Crystal & Symmetry & System & Method & Remark & Result & lab value \\
\hline
rhombohedral CsGeF3 & R3c & - & SevenNet-0 (machine-learned potential) & - & arithmetic mean of the Voigt and Reuss shear moduli 6.06 GPa; Hill-averaged Young's modulus 15.64 GPa; elastic stiffness coefficient c11 20.63 GPa; elastic stiffness coefficient c12 9.55 GPa; elastic stiffness coefficient c13 7.73 GPa; elastic stiffness coefficient c33 20.13 GPa & - \\
AuRhS2 & P2/c & - & optB88-vdW & - & θD from the mean sound velocity 254.3 K & - \\
tetragonal SrSi2 & - & - & GGA-PBEsol & - & calculated band gap Eg 0.0 eV & SrSi2 (SrSi2 type, P4332): band gap = 0.04 eV (thermal gap from carrier density at 180-300 K, Hall carrier density) \\
CrAs2Se6 & R3 & +1.6% biaxial strain in the (0001) plane & HSEsol & - & largest single-site spin moment (m_max) 3.007 μB & - \\
tetragonal HfNi2Al5 & I4/mmm & - & r²SCAN & - & mass per unit volume 6.274 g/cm³; mean nearest-neighbour distance 2.501 Å; lattice parameter along the a axis 3.979 Å; lattice constant c 14.41 Å; mean Hf-site bond distance (CN = 12) 2.878 Å & - \\
trigonal Na2LiRhH6 & P-3m1 & - & GGA-PBEsol & - & mass per unit volume 2.362 g/cm³; mean nearest-neighbour distance 1.840 Å; lattice parameter along the a axis 5.158 Å; mean Rh-site bond distance (CN = 6) 1.661 Å & - \\
monoclinic IrPtCo6Si4 & Pm & -1% (001) biaxial strain & PBEsol+DMFT & - & maximum long-time d-shell magnetic moment in the paramagnetic phase 0.349 μB; largest unscreened (instantaneous) d-shell local moment 1.412 μB; quasi-particle mass in units of the bare band mass 1.525 & - \\
tetragonal SnZrO3 & P4mm & uniaxial [110] strain of -1% & MACE-MPA-0+D3(BJ) (machine-learned potential) & - & average volume per atom 15 Å³ per atom & - \\
rhombohedral Ta6Pd7 & R-3m & - & r²SCAN & - & mass per unit volume 14.40 g/cm³; mean nearest-neighbour distance 2.660 Å; lattice parameter along the a axis 5.163 Å; lattice constant c 27.43 Å; average distance from the Pd site to its first coordination shell 2.780 Å & - \\
tetragonal SrO2 & I4/mmm & under 9 GPa pressure & HSE & - & average volume per atom 13 Å³ per atom & SrO2 (I4/mmm) at ambient pressure: volume = 13.76 Å³/atom (diffraction) \\
AuNa2AsS4 & Pmn21 & - & PET-OMat-S (machine-learned potential) & - & average volume per atom 25 Å³ per atom & - \\
triclinic Na2Ba2UO2S4 & P-1 & uniaxial [001] strain of +2.4% & HSE & - & lattice parameter along the a axis 6.349 Å; cell length b 6.767 Å; lattice constant c 6.993 Å; mass per unit volume 4.580 g/cm³; mean nearest-neighbour distance 2.450 Å; d_min(O–first shell) 1.848 Å & - \\
tetragonal Y3PdMg2 & P4/mmm & - & PET-OMat-S (machine-learned potential) & without LO-TO splitting & top zone-centre optical mode 221 1/cm & - \\
trigonal SnHg2STe2 & P-3m1 & - & PET-OMat-S (machine-learned potential) & - & E_form -0.1 eV per atom & - \\
orthorhombic Hf2NbIn & Cmcm & - & HSE & - & average volume per atom 21 Å³ per atom & - \\
monoclinic Al8C2S7O & Cm & - & MS-PBEl & - & calculated band gap Eg 2.7 eV & - \\
orthorhombic Fe5CoNi4 & Cmmm & - & mBEEF & - & electronic density of states near the Fermi level (within about 0.2 eV) 0.695 states/eV per atom; degree of spin polarisation around EF -59.57 %; largest single-site spin moment (m_max) 2.838 μB & - \\
rhombohedral TiNbMo2O6 & R3 & - & GGA-PBEsol & doubtful & average volume per atom 11 Å³ per atom & - \\
cubic SiH4 & I-43m & under 1 GPa pressure & LDA & - & direction-averaged hole mass mh (harmonic mean) 0.795 mₑ & - \\
tetragonal Ti3RuZn2 & P4/mmm & uniaxial [001] strain of +3% & OFR2 & - & calculated band gap Eg 0.0 eV & - \\
HfO2 & Pca21 & - & GGA-PBEsol & - & direction-averaged hole mass mh (harmonic mean) 1.919 mₑ & - \\
orthorhombic IrSi & - & - & GGA-PBEsol & - & electronic density of states near the Fermi level (within about 0.4 eV) 0.424 states/eV per atom & - \\
tetragonal Hf2AuAl & I4/mmm & - & HSE & - & calculated band gap Eg 0.0 eV & - \\
trigonal Mo2Si & P-31m & -0.75% (0001) biaxial strain & GGA-PBEsol & - & electronic density of states near the Fermi level (within about 0.2 eV) 0.458 states/eV per atom; strain energy per atom 0.697 meV per atom; direction-averaged in-plane stress σip (positive for tension) -0.794 GPa & - \\
Cd4SnS5 & R-3m & - & GGA-PBEsol & - & electronic density of states near the Fermi level (within about 0.2 eV) 0.102 states/eV per atom & - \\
monoclinic NaMg2InSe4 & C2 & - & r²SCAN & - & energy relative to the ordered I-42m structure 10.66 meV per atom & - \\
BaNi3 & R-3m & +3% biaxial strain in the (0001) plane & GGA-PBEsol & - & average volume per atom 20 Å³ per atom & - \\
rhombohedral Ti5Si & R32 & under 5 GPa pressure & AM05 & - & electronic density of states near the Fermi level (within about 0.2 eV) 0.938 states/eV per atom & - \\
Sr2Pt4SnGeSi2 & P-4m2 & at 4 GPa & GGA-PBEsol & - & average volume per atom 19 Å³ per atom & - \\
trigonal BaB2O3F2 & P31m & - & SCAN+rVV10 & - & E_form -3.3 eV per atom & - \\
rhombohedral MgSc2SiSe6 & R-3 & - & LDA & - & elastic stiffness coefficient c13 37.84 GPa; elastic stiffness coefficient c33 121.2 GPa; elastic stiffness coefficient c44 33.11 GPa; Hill-averaged Poisson ratio 0.266; polycrystalline longitudinal sound velocity 4.376 km/s; polycrystalline transverse sound velocity 2.469 km/s & - \\
monoclinic YCuSnS3 & P2_1/m & (001)-plane biaxial strain: +3%, cell clamped out of plane & DD-RSH-CAM+SOC & - & calculated smallest direct gap 2.390 eV & - \\